tetragonal Zn2SSe in No. 129 by optB86b-vdW (remark: doubtful: it includes the strain energy of another functional's geometry) → E_f -0.53 eV per atom
cubic Mg3P2 in No. 224, -0.75% (111) biaxial strain by DFT-PBE → lowest zone-center optical phonon frequency (negative if imaginary) -33.66 cm⁻¹
monoclinic SnSiGe2 in No. 6 by DFT-r2SCAN → volume 24.8 Å³/atom
tetragonal Ti2AlCu in No. 123 by PET-OMat-S (machine-learned potential) → C44 83.18 GPa, Poisson's ratio (Voigt–Reuss–Hill average) 0.316, polycrystalline longitudinal elastic wave velocity vl 5.958 km/s, polycrystalline transverse sound velocity 3.089 km/s, Debye characteristic temperature from elastic data 415.0 K
OsFeSb3As in Pm by SevenNet-l3i5 (machine-learned potential) → E_f -0.08 eV per atom
WMoS4, 2D sheet, fixed WMoSe4 cell by DFT-PBEsol → computed band gap Eg 0.81 eV
hexagonal Li2SrHfGe2 in No. 189 by PET-MAD-S 1.6+D3(BJ) (machine-learned potential) → E_f -0.57 eV per atom
orthorhombic MoO3 in No. 63 by PBE0 → computed minimum direct energy gap 2.570 eV; vs experiment: MoO3 (orthorhombic alpha-MoO3, Pnma): smallest direct gap 3.2 eV (nanostructure, diffuse reflectance spectroscopy)
monoclinic Mg3N2O8 in No. 14, +1% [001] uniaxial strain by DFT-PBE → computed band gap Eg 5.08 eV
IrRh2Sn in I4/mmm, +3.6% uniaxial strain along [001] by DFT-PBE → electronic DOS in a window of about ±0.2 eV centered on the Fermi energy 1.217 states/eV per atom, avg. Fermi velocity vF 2.187 10⁵ m/s, elastic strain energy 12.95 meV per atom, uniaxial tensile stress (negative in compression) 7.229 GPa
tetragonal WMoO6 in No. 99 by PW91 → volume 14.5 Å³/atom
W3MoO12 in P4mm, at 12 GPa by DFT-PBEsol (remark: doubtful) → hole conductivity effective mass (directional harmonic mean) 1.588 m_0
WMoS3O in P1 by TPSS (remark: doubtful: the cells may differ in a second way, such as a distortion that only some of them made, so their differences needn't come from the stated change) → electronic DOS in a window of about ±0.4 eV centered on the Fermi energy 0.329 states/eV per atom
trigonal SnSi2 in No. 164, fixed GeSi2 cell by GFN1-xTB (tight binding) → B0 105 GPa
orthorhombic MgCoAu in No. 38, at p = 10 GPa by EAM (force field) (remark: doubtful: it relaxed to a cell whose proportions differ from the given one's by over 8%) → volume 15.2 Å³/atom
orthorhombic Ba3SrSi8 in No. 65 by PET-OMAD-S (machine-learned potential) → E_f -0.39 eV per atom
InGaTe2 in P63mc by r2SCAN+rVV10 → E_f -0.40 eV per atom
Cs2SnI6 in Fm-3m, -3% biaxial strain in the (001) plane, other dimensions held by DFT-r2SCAN → elastic strain energy 7.155 meV per atom, mean in-plane stress (negative in compression) -0.884 GPa
ZrSi in Cmmm by DFT-r2SCAN → volume 18.3 Å³/atom; vs experiment: ZrSi (Cmcm): volume 17.49 Å³/atom (diffraction)
WMoGeSi3 in Amm2 by DFT-PBEsol → electronic DOS in a window of about ±0.2 eV centered on the Fermi energy 0.101 states/eV per atom
LaNi9In2 in P4/mbm by DFT-PBE → volume 14.0 Å³/atom
orthorhombic KNb2VO7 in No. 26 by PBE+U → largest local spin magnetic moment μ_spin 1.940 μB
trigonal AgInPCl in No. 156 by DFT-PBEsol → E_f -0.33 eV per atom
hexagonal Y5Si3B in No. 193 by PET-MAD-S 1.6 (machine-learned potential) → volume 22.6 Å³/atom
B3 BeSe by GW (G0W0 from LDA) → computed band gap Eg 3.54 eV; vs experiment: band gap 4.2 eV
monoclinic Pd2GeSi in No. 11 by MACE-MPA-0 (machine-learned potential) (remark: without LO-TO splitting) → highest-frequency Γ mode without LO–TO splitting 300 cm⁻¹
cubic MoCo3 in No. 221, fixed NbCo3 cell by DFT-PBE → computed band gap Eg 0.00 eV
cubic Sr2PbSnO6 in No. 225, fixed Sr2TiSnO6 cell by DFT-PBEsol → computed minimum direct energy gap 1.236 eV
monoclinic Hf5Pt3Si8 in No. 6 by DFT-r2SCAN → electronic DOS in a window of about ±0.4 eV centered on the Fermi energy 0.337 states/eV per atom
sphalerite (ZnS), +1.5% shear deformation between [001] and [110] by DFT-r2SCAN → computed minimum direct energy gap 2.685 eV; vs experiment: unstrained ZnS (zincblende, F-43m): band gap 3.68 eV (300 K)
monoclinic Fe7Ni in No. 12 by PET-OMat-S (machine-learned potential) → B0 140 GPa
Li2PdO2 in C2/c by DFT-PBE → volume 10.9 Å³/atom; vs experiment: Li2PdO2 (Immm): volume 10.41 Å³/atom (diffraction)